DFT results

crystal; space group; system; theory; remark; highest phonon wavenumber at q = 0 (without LO–TO splitting) [cm-1]; observed
orthorhombic Ga2AlAs3; #44; +1.6% biaxial strain parallel to (001); CHGNet 0.3.0 (machine-learned potential); without LO-TO splitting; 205; -
zinc-blende CdTe; -; +0.75% biaxial strain parallel to (001); LDA; without LO-TO splitting; 150; unstrained CdTe (F-43m): highest zone-centre phonon 141 cm⁻¹ (Raman scattering)
orthorhombic HfSnO4; #65; [010]–[001] shear strain: +1.5%; PBEsol; without LO-TO splitting; 762; -
tetragonal SrAuSi3; #107; +2.25% biaxial strain parallel to (001); PET-OMAD-S (machine-learned potential); without LO-TO splitting; 358; -